Computed values

Calculations on tetragonal MnFe3Pd2Ni2 in P4mm with DFT (r2SCAN) yield a density of states N(E) averaged over approximately E_F ± 0.2 eV of 0.668 states/eV per atom, a spin polarisation in the vicinity of the Fermi level of -59.95 % and a largest single-site spin moment (m_max) of 3.822 μB.
With DFT (PBE), we obtain for orthorhombic HfZr2MoO8 in Pmm2 a computed energy band gap of 0.50 eV.
With RPBE, we obtain for L12 Fe3Pd in Pm-3m a total magnetic moment per atom of 2.14 μB per atom.
With DFT (PBE), we obtain for rhombohedral TiSi4C5 in R3m (+2% isotropic strain within the (0001) plane) a computed energy band gap of 1.15 eV.
Calculations on monoclinic CdZnCl4 in P2/m with PBE+D3(BJ) yield an average electron effective mass of 0.37 m0.
With DFT (PBEsol), we obtain for trigonal MgCdZn2O4 in P3m1 (P3m1-type order, 10% pairs of dissimilar atoms) a ΔE_f of -1.64 eV/atom.
With DFT (PBEsol), we obtain for TaVSe5 in I4mm a density of states N(E) averaged over approximately E_F ± 0.2 eV of 0.671 states/eV per atom.
Calculations on orthorhombic Fe2PtNi5 in Pmm2 with DFT (PBEsol) yield a first-shell Ni bond distance (max.) of 2.577 Å.
With DFT (r2SCAN), we obtain for orthorhombic Pd4GeSi in Pmmn (remark: doubtful: it includes the strain energy of another functional's geometry) a ΔE_f of -0.43 eV/atom.
Calculations on monoclinic Mg3CdZn4O8 in Pm with DFT (PBE) yield a V/N of 12.8 Å³/atom.
Calculations on tetragonal Ba2ZrSnO6 in P4/mmm with rigid-ion Morse (force field) yield a G_Hill of 97.82 GPa, a polycrystalline Young's modulus (Hill) of 245.3 GPa, an elastic stiffness c11 of 293.0 GPa, an elastic stiffness c12 of 112.7 GPa, an elastic stiffness c13 of 89.95 GPa and an elastic stiffness c33 of 324.4 GPa.
With PET-OMAD-S (machine-learned potential), we obtain for cubic KNaO in F-43m (at p = 20 GPa) a V/N of 13.5 Å³/atom.
With MACE-MPA-0 (machine-learned potential), we obtain for orthorhombic SrPbZr2O6 in Pmm2 (+1.6% (010) biaxial strain, out-of-plane dimension fixed) a strain energy of 6.576 meV/atom and a mean in-plane stress σ_∥ (positive = tensile) of 4.112 GPa.
With HSEsol, we obtain for Sn2Zr2SSe7 in P3m1 a computed E_g (direct) of 1.435 eV.
Calculations on monoclinic PdPtNi2O4 in C2/m with DFT-LDA yield a distance from palladium to the closest atom in its first coordination shell of 1.968 Å and a first-shell Pd bond distance (max.) of 1.968 Å.
With WC+U, we obtain for hexagonal Gd2O3 in P-3m1 (+2% biaxial strain in the (0001) plane) a total magnetic moment per atom of 2.80 μB per atom.
Calculations on λ-tantala in Pbam (at p = 10 GPa) with DFT (PBEsol) yield a crystal density of 8.932 g/cm³, a mean nearest-neighbour (NN) spacing of 1.934 Å and a shortest Ta nearest-neighbor distance of 1.903 Å. In the lab, Ta2O5 (phase not stated) at ambient pressure shows a density of 7.8 g/cm³.
With DFT (PBEsol), we obtain for cubic ZrNF (zirconium nitride fluoride) in F-43m (remark: doubtful) a total (electronic + ionic) dielectric constant of 35.7.
Calculations on orthorhombic CdMnGeO4 in Imma (+1.2% isotropic strain within the (001) plane) with DFT (PBEsol) yield a largest single-site spin moment (m_max) of 3.853 μB, a strain energy of 1.546 meV/atom and a mean in-plane stress σ_∥ (positive = tensile) of 1.927 GPa.
With RPBE, we obtain for cubic In4SbAs3 in P-43m (+3% isotropic strain within the (001) plane) a lowest zone-center optical phonon frequency (negative if imaginary) of 47.78 cm^-1.
Calculations on orthorhombic Ti4CoAl7 in Imm2 with DFT (PBEsol) yield a density of states N(E) averaged over approximately E_F ± 0.4 eV of 0.625 states/eV per atom.
Calculations on tetragonal SnHf3Se8 in P-4 with PET-MAD-S 1.6 (machine-learned potential) yield a lowest zone-center optical phonon frequency (negative if imaginary) of 32.51 cm^-1.
Calculations on tetragonal PtPb4 in P4/nbm (-1.5% isotropic strain within the (100) plane) with DFT (PBEsol) yield a c of 5.795 Å, a crystal density of 13.01 g/cm³, a mean nearest-neighbour (NN) spacing of 2.884 Å, a distance from lead to the closest atom in its first coordination shell of 2.884 Å, a first-shell Pb bond distance (max.) of 3.743 Å and an out-of-plane strain ε_⊥ for the (100) orientation of 1.621 %. Experimentally, unstrained PtPb4 (P4/nbm) has a = 6.66, c = 5.97 Å.
With DFT-LDA, we obtain for orthorhombic Ni3Zn3GaSb in Amm2 (at p = 8 GPa) a density of states N(E) averaged over approximately E_F ± 0.2 eV of 0.373 states/eV per atom.
With HSE06@PBE, we obtain for GaAlSb2 in P-4m2 (at 1 GPa) a computed E_g (direct) of 1.048 eV.
Calculations on orthorhombic CdHg2Zn2Te5 in Imm2 (uniaxial [100] strain of +2.25%, laterally clamped) with DFT (PBEsol) yield a computed E_g (direct) of 0.172 eV.
Calculations on monoclinic Sn3S2Se4 in C2/m (C2/m-type order, 44% pairs of dissimilar atoms) with r2SCAN+rVV10 yield a computed E_g (direct) of 1.123 eV.
Calculations on MgO (magnesium oxide) with DFT (PBE) yield a V/N of 9.6 Å³/atom. Measurements on it find a volume of 9.35 Å³/atom (300 K, diffraction).
Calculations on trigonal Ba2CaTi3O9 in P-3m1 with r2SCAN+rVV10 yield a ΔE_f of -3.47 eV/atom.
With DFT (r2SCAN), we obtain for Cu3TeS3Cl in R3m a lowest zone-center optical phonon frequency (negative if imaginary) of 64.53 cm^-1.
With DFT (r2SCAN), we obtain for monoclinic CoPd3Ge2Si2 in Pm (at p = 3 GPa) a density of states N(E) averaged over approximately E_F ± 0.2 eV of 0.275 states/eV per atom.
With r2SCAN+D3(BJ)-ATM, we obtain for MgZnO2 in P-3m1 (-1.2% uniaxial strain along [11-20]) a V/N of 9.4 Å³/atom.